First-principles data

compound & space group & case & functional & remark & result & measured \\
\hline
hexagonal close-packed technetium & - & - & GGA-PBEsol & - & density of states within about 0.2 eV of the Fermi level 1.023 states/eV per atom; mean Fermi velocity 5.314 10⁵ m/s; Drude plasma energy (mean over directions) 8.303 eV; Drude plasma energy (in the basal plane) 7.720 eV; Drude plasma energy (along c) 9.360 eV; resistivity times mean free path, ρλ (mean over directions) 4.803 10⁻¹⁶ Ω m² & - \\
GaAlSb2 & R-3m & - & LAK & - & density of states within about 0.2 eV of the Fermi level 0.484 states/eV per atom; mean Fermi velocity 9.596 10⁵ m/s & - \\
Ca3NGe & Pm-3m & - & r2SCAN+rVV10 & - & density of states within about 0.2 eV of the Fermi level 0.714 states/eV per atom & - \\
B19 MoPt & - & - & PW91+SOC & doubtful: the average over energy may be far from the value at the Fermi level itself, and can even change the other way & density of states within about 0.2 eV of the Fermi level 0.734 states/eV per atom & - \\
RuCu2 intermetallic & I4/mmm, No. 139 & same cell size and shape as RuAl2 & GGA-PBEsol & - & density of states within about 0.2 eV of the Fermi level 1.194 states/eV per atom; mean Fermi velocity 2.761 10⁵ m/s; spin polarisation near the Fermi level -32.08 %; largest spin moment on one atom 1.130 μB & - \\
ZrLi intermetallic & Pm-3m, No. 221 & same cell size and shape as ZrRu & GGA-PBEsol & - & density of states within about 0.2 eV of the Fermi level 1.004 states/eV per atom; mean Fermi velocity 3.362 10⁵ m/s; Drude plasma energy (mean over directions) 4.761 eV; resistivity times mean free path, ρλ (mean over directions) 9.145 10⁻¹⁶ Ω m² & - \\
Mo2Al3 intermetallic & I4/mmm, No. 139 & - & PBE+SOC & - & density of states within about 0.2 eV of the Fermi level 0.546 states/eV per atom & - \\
B1 hafnium mononitride & - & ε_[001] = +2%, uniaxial & GGA-PBEsol & - & density of states within about 0.2 eV of the Fermi level 0.307 states/eV per atom; mean Fermi velocity 10.72 10⁵ m/s; Drude plasma energy (mean over directions) 9.218 eV; Drude plasma energy (in the basal plane) 9.305 eV; Drude plasma energy (along c) 9.042 eV; resistivity times mean free path, ρλ (mean over directions) 6.555 10⁻¹⁶ Ω m² & HfN (Fm-3m): plasma energy 8.09 eV (film, 295 K, Drude-Lorentz fit to published optical spectra), plasma energy 7.3 eV (film, 295 K, Drude-Lorentz fit to published optical spectra), plasma energy 8.01 eV (film, 295 K, Drude-Lorentz fit to published optical spectra) \\
Ag2Au intermetallic & R-3m, No. 166 & - & GGA-PBE & - & density of states within about 0.2 eV of the Fermi level 0.267 states/eV per atom; mean Fermi velocity 12.89 10⁵ m/s; Drude plasma energy (mean over directions) 8.534 eV; Drude plasma energy (in the basal plane) 8.863 eV; Drude plasma energy (along c) 7.835 eV; resistivity times mean free path, ρλ (mean over directions) 8.994 10⁻¹⁶ Ω m² & - \\
Ru3Ir intermetallic & P-6m2, No. 187 & - & GGA-PBEsol & - & density of states within about 0.2 eV of the Fermi level 0.751 states/eV per atom; mean Fermi velocity 6.128 10⁵ m/s; Drude plasma energy (mean over directions) 7.996 eV; Drude plasma energy (in the basal plane) 8.347 eV; Drude plasma energy (along c) 7.243 eV; resistivity times mean free path, ρλ (mean over directions) 5.239 10⁻¹⁶ Ω m² & - \\
W2TaC3 (tungsten tantalum carbide) & P-6m2, No. 187 & - & r2SCAN meta-GGA & - & density of states within about 0.2 eV of the Fermi level 0.338 states/eV per atom; shear modulus (Hill average) 239.1 GPa; Young's modulus (Hill average) 589.0 GPa; elastic constant C11 653.5 GPa; elastic constant C12 226.2 GPa; elastic constant C13 159.2 GPa & - \\
Hf2Au intermetallic & I4/mmm, No. 139 & - & r2SCAN meta-GGA & - & density of states within about 0.2 eV of the Fermi level 0.304 states/eV per atom; mean Fermi velocity 5.576 10⁵ m/s; Drude plasma energy (mean over directions) 3.815 eV; Drude plasma energy (in the basal plane) 4.056 eV; Drude plasma energy (along c) 3.278 eV; resistivity times mean free path, ρλ (mean over directions) 22.21 10⁻¹⁶ Ω m² & - \\
aluminum (Al) & Fm-3m, No. 225 & - & GGA-PBEsol & - & density of states within about 0.2 eV of the Fermi level 0.407 states/eV per atom; mean Fermi velocity 14.27 10⁵ m/s; Drude plasma energy (mean over directions) 12.42 eV; resistivity times mean free path, ρλ (mean over directions) 5.042 10⁻¹⁶ Ω m² & plasma energy 12.3 eV (Drude fit to optical data), product of resistivity and mean free path 7.6 10⁻¹⁶ Ω m² (single crystal, by Fuchs' model, residual resistivity against thickness) \\
B2 ruthenium aluminide & Pm-3m, No. 221 & at 10 gigapascals & WC & - & density of states within about 0.2 eV of the Fermi level 0.750 states/eV per atom; mean Fermi velocity 5.823 10⁵ m/s & - \\
HfZrCN & P4/mmm, No. 123 & - & GGA-PBE & - & density of states within about 0.2 eV of the Fermi level 0.238 states/eV per atom; mean Fermi velocity 8.469 10⁵ m/s; Drude plasma energy (mean over directions) 6.162 eV; Drude plasma energy (in the basal plane) 6.031 eV; Drude plasma energy (along c) 6.416 eV; resistivity times mean free path, ρλ (mean over directions) 11.49 10⁻¹⁶ Ω m² & - \\
NaCl-type hafnium monocarbide & - & -0.5% (110) biaxial strain & GGA-PBEsol & - & density of states within about 0.2 eV of the Fermi level 0.145 states/eV per atom; Drude plasma energy (mean over directions) 3.523 eV; resistivity times mean free path, ρλ (mean over directions) 27.09 10⁻¹⁶ Ω m²; energy relative to the unstrained cell 1.065 meV/atom; mean in-plane stress, positive in tension -2.828 GPa & - \\